Computed values

Compound & Space group & Case & Functional & Remark & Result & measured \\
\hline
SrAs2O6 & P-31m & Sn substituting for As, 1 in 6 & RPBE & - & M$_{tot}$ per cell 1 μB; maximum local spin moment 0.048 μB & - \\
MgCl$_2$ & Pmma & nanosheet, 2 monolayers & hybrid DFT (HSE06) & - & ionization energy 8.54 eV & - \\
beta-TaNO & - & (001) surface plane, film 5.1 angstroms in thickness & HSE06@PBE & - & calculated min. direct gap 3.107 eV & bulk TaNO (P21/c): smallest direct gap = 2.67 eV (powder, optical) \\
WZ InP & - & (11$\bar{2}$0) surface plane, film 6.3 angstroms in thickness & DFT (PBE) & - & ionization energy 5.48 eV & InP (phase not stated): ionisation energy = 5.69 eV (photothreshold) \\
TiSnS$_2$Se$_2$ & Cm & - & r2SCAN+rVV10 & - & calculated bandgap 0.00 eV & - \\
Na$_3$PN$_2$O$_6$ & Imm2 & - & DFT (r2SCAN) & - & calculated bandgap 2.74 eV & - \\
Pd$_4$S & P$\bar{4}$2$_1$c & (100) surface plane, film 10.2 angstroms in thickness & DFT (PBEsol) & - & WF 4.88 eV & - \\
C49 ZrSi$_2$ & - & (001) surface plane, film 5.5 angstroms in thickness & DFT (r2SCAN) & doubtful: it includes the strain energy of another functional's geometry & specific surface energy 1.69 J m-2 & - \\
ordered Ga$_{0.5}$Sc$_{0.5}$N & R3m & - & DFT (PBEsol) & - & unit-cell edge length a 3.303 angstrom; c-axis length 16.26 angstrom; volumetric mass density 4.628 g/cc; avg. NN distance r$_{NN}$ 1.988 angstrom; minimum interatomic distance 1.951 angstrom & - \\
In$_3$GaAs$_2$Sb$_2$ & Cm & - & DFT (r2SCAN) & - & formation enthalpy -0.30 eV per atom & - \\
TiTaAl$_4$ & Amm2 & (010) surface plane, film 5.8 angstroms in thickness & DFT (PBEsol) & - & specific surface energy 1.97 J m-2 & - \\
Mg$_3$Cd$_3$S$_5$Se & P3m1 & - & HSE06@PBE & - & calculated width of the largest electronic gap close to E$_F$ 1.510 eV; calculated energy separation between the highest filled and lowest empty states 1.510 eV & - \\
NiCu$_5$ & Cmmm & - & optB88-vdW & - & average DOS within approximately ±0.2 eV of the Fermi level 0.358 states/eV per atom & - \\
AuInSn & P3m1 & (11$\bar{2}$0) surface plane, film 7.5 angstroms in thickness & DFT (PBE) & - & avg. NN distance r$_{NN}$ 2.784 angstrom; film thickness t from the outermost nuclear positions 5.541 angstrom; minimum interatomic distance 2.772 angstrom & - \\
CdP$_2$ & I4$_1$22 & - & HSE03 & - & calculated bandgap 1.30 eV & CdP2 (P43212): band gap = 2.02 eV (single crystal, 293 K) \\
NbW & Cmmm & (100) surface plane, film 6.4 angstroms in thickness & DFT (PBEsol) & - & specific surface energy 3.77 J m-2 & - \\
Fe$_2$Co$_4$Ni & - & (100)-oriented film, ~10 Å thick, indexed on the ordered crystal's axes, outermost Co replaced by Mn & DFT (PBEsol) & - & average DOS within approximately ±0.2 eV of the Fermi level 1.192 states/eV per atom; electron spin polarization in an energy window around E$_F$ -55.20 %; maximum local spin moment 3.404 μB & - \\
W$_2$PtAl$_5$ & P4/mmm & Ga at the Al position (next to 8 Al and 4 W), 1-in-20 replacement & DFT (PBEsol) & - & unit-cell edge length a 3.834 angstrom; c-axis length 8.191 angstrom; avg. dopant–NN distance (12 neighbors) 2.807 angstrom; per-atom volume change ΔV/V$_0$ 0.116 % & - \\
BiSb$_3$Se$_3$Te$_3$ & - & neutral Se antisite on the Sb site (next to 1 Se and 5 Te) in a sheet, supercell of 20 atoms & DFT (PBEsol) & - & vertical distance between the top and bottom atoms 7.438 angstrom; average outward displacement of the defect's nearest neighbors 0.062 angstrom; maximum change in position of a host atom 0.400 angstrom & - \\
ZnTe & - & (110) surface plane, film 10.6 angstroms in thickness & DFT (r2SCAN) & - & calculated bandgap 2.04 eV & bulk ZnTe (F-43m): band gap = 2.26 eV (bulk) \\
ordered GaSe$_{0.25}$S$_{0.75}$ & P3m1 & I at the Se position, 1-in-4 replacement & PBE+D3(BJ) & - & unit-cell edge length a 3.663 angstrom; c-axis length 15.68 angstrom; avg. dopant–NN distance (3 neighbors) 2.821 angstrom; per-atom volume change ΔV/V$_0$ 1.293 % & - \\
NiAu & R$\bar{3}$m & (10$\bar{1}$0) surface plane, film 4.1 angstroms in thickness & DFT (PBE) & - & WF 5.09 eV & - \\
hexagonal ReB$_2$ & P6$_3$/mmc & - & DFT (PBEsol) & - & cell volume per atom 9.0 Å^3/atom & volume = 9.08 Å³/atom (diffraction) \\
α-quartz SiO$_2$ & - & N at the O position, 1-in-18 replacement & PBE+D3(BJ) & - & M$_{tot}$ per cell 1 μB; maximum local spin moment 0.910 μB & - \\